When LaKCs2F6 (space group #225) is calculated with SCAN, the calculated smallest valence-to-conduction band gap at the same k-point is 6.814 eV.
We ran hybrid DFT (HSE06) on Hg2MgS3 (space group #9) (+3.6% strain applied along the [010] axis) and found that its calculated smallest valence-to-conduction band gap at the same k-point is 1.512 eV, its strain energy is 5.187 meV atom⁻¹ and its longitudinal stress in uniaxial tension (+) or compression (−) is 1.880 GPa.
We ran DFT (r2SCAN) on LiLaNCl (space group R3m) and found that its calculated smallest valence-to-conduction band gap at the same k-point is 2.711 eV.
We ran hybrid DFT (HSE06) on β-HfMo2O8 (space group C2/c) and found that its calculated smallest valence-to-conduction band gap at the same k-point is 4.557 eV.
We ran hybrid DFT (HSE06) on InHg2CuSe4 (space group #82) and found that its calculated smallest valence-to-conduction band gap at the same k-point is 0.293 eV.
We ran HSE03+SOC on InBiF4 (space group #15) (using the LuInF4 cell parameters) and found that its calculated smallest valence-to-conduction band gap at the same k-point is 2.042 eV.
We ran DFT-PBEsol on Rb2TiCl4Br2 (space group I4/mmm) and found that its calculated smallest valence-to-conduction band gap at the same k-point is 1.764 eV.
We ran N12-SX on Si7C (space group #25) (using the Ge7C cell parameters) and found that its calculated smallest valence-to-conduction band gap at the same k-point is 0.607 eV.
When ordered Ga0.5Al0.5As0.5Sb0.5 (space group #156) is calculated with hybrid DFT (HSE06), the calculated smallest valence-to-conduction band gap at the same k-point is 0.467 eV.
When Cu2SiO3 (space group Cmc21) (+0.8% biaxial strain in the (100) plane) is calculated with HSE06+D3(BJ), the calculated smallest valence-to-conduction band gap at the same k-point is 2.800 eV, the strain energy is 1.567 meV atom⁻¹ and the average in-plane normal stress (+ tensile, − compressive) is 2.630 GPa.
When TlRb2I3 (space group #71) (-1.5% biaxial strain parallel to (001)) is calculated with GW (G0W0@HSE06), the calculated smallest valence-to-conduction band gap at the same k-point is 5.501 eV.
When BiOF (P4/nmm) is measured, the band gap is 3.6 eV (approximate value). We ran r2SCAN0 on BiOF (space group #166) and found that its calculated smallest valence-to-conduction band gap at the same k-point is 5.630 eV.
When MgCO3 (space group P321) (+2% uniaxial strain along [0001], other dimensions held) is calculated with hybrid DFT (HSE06), the calculated smallest valence-to-conduction band gap at the same k-point is 7.176 eV.
When Sn3ZrS7Se (space group #156) (sheared by +2.25% between the [11-20] and [1-100] axes) is calculated with r2SCAN50, the calculated smallest valence-to-conduction band gap at the same k-point is 4.329 eV.
We ran GW (G0W0@HSE06) on NaInTiF6 (space group P312) and found that its calculated smallest valence-to-conduction band gap at the same k-point is 6.551 eV.
We ran WC on AgFr2AsCl6 (space group #225) (+2.4% biaxial strain parallel to (001)) and found that its calculated smallest valence-to-conduction band gap at the same k-point is 2.242 eV.
When TlCs4I4Cl (space group #79) (+0.8% strain applied along the [100] axis) is calculated with DFT (r2SCAN), the calculated smallest valence-to-conduction band gap at the same k-point is 4.180 eV.
When YSc5O9 (space group #156) is calculated with DD-r2SCANH, the calculated smallest valence-to-conduction band gap at the same k-point is 6.381 eV.
As measured, unstrained ZnGa2GeN4 (alloy, P63mc) has a band gap of 3.02 eV. We ran DFT (LDA) on ZnGa2GeN4 (space group Pm) (on the lattice of ZnAl2GeN4) and found that its calculated smallest valence-to-conduction band gap at the same k-point is 1.411 eV.
When In3Ga5P2As6 (space group R3m) (+1.6% biaxial strain in the (0001) plane, other dimensions held) is calculated with hybrid DFT (HSE06), the calculated smallest valence-to-conduction band gap at the same k-point is 0.516 eV, the strain energy is 6.202 meV atom⁻¹ and the average in-plane normal stress (+ tensile, − compressive) is 2.462 GPa.
We ran hybrid DFT (HSE06) on Ga4NPSbAs (space group #82) and found that its calculated smallest valence-to-conduction band gap at the same k-point is 1.378 eV and its hole effective mass mh* harmonically averaged over directions is 0.296 m0.
We ran OFR2 on ZnCaSrAs2 (space group #36) and found that its calculated smallest valence-to-conduction band gap at the same k-point is 0.928 eV.
We ran hybrid DFT (HSE06) on AlZnNO (space group #26) and found that its calculated smallest valence-to-conduction band gap at the same k-point is 3.877 eV.
In the lab, BP (F-43m) shows a smallest direct gap of 4.25 eV (film, photo- and electroreflectance). We ran hybrid DFT (HSE06) on zinc-blende BP (space group F-43m) (-3% biaxial strain in the (110) plane) and found that its calculated smallest valence-to-conduction band gap at the same k-point is 4.034 eV.
Measurements on unstrained ZnTe0.5Se0.5 (alloy, F-43m) find a band gap of 2.12 eV. We ran hybrid DFT (HSE06) on ordered ZnTe0.5Se0.5 (space group #8) (+1.6% biaxial strain parallel to (001)) and found that its calculated smallest valence-to-conduction band gap at the same k-point is 2.088 eV.
We ran GLLB-SC on AlBN2 (space group #115) and found that its calculated smallest valence-to-conduction band gap at the same k-point is 5.381 eV.
We ran DFT (r2SCAN) on Zn2MgS3 (space group #156) (using the MgZn2Se3 cell parameters) and found that its calculated smallest valence-to-conduction band gap at the same k-point is 2.270 eV.
We ran rev-vdW-DF2 on CuScSe2 (space group #166) and found that its calculated smallest valence-to-conduction band gap at the same k-point is 1.441 eV.
Experiment gives unstrained MgSe (zinc blende, F-43m) a band gap of 4.05 eV (300 K). When zinc-blende MgSe (space group #216) (+1.2% biaxial strain parallel to (111)) is calculated with MVS, the calculated smallest valence-to-conduction band gap at the same k-point is 3.865 eV.
In experiments on unstrained AgAlTe2 (I-42d), the band gap is 2.27 eV. We ran hybrid DFT (HSE06) on AgAlTe2 (space group I-42d) (-1.6% uniaxial strain along [110]) and found that its calculated smallest valence-to-conduction band gap at the same k-point is 2.078 eV.
When ordered Cd0.5Mg0.5S0.5Se0.5 (space group #8) is calculated with hybrid DFT (HSE06), the calculated smallest valence-to-conduction band gap at the same k-point is 2.642 eV.
When B2PAs (space group P-4m2) (+0.75% biaxial strain in the (100) plane) is calculated with DD-r2SCANH, the calculated smallest valence-to-conduction band gap at the same k-point is 2.035 eV.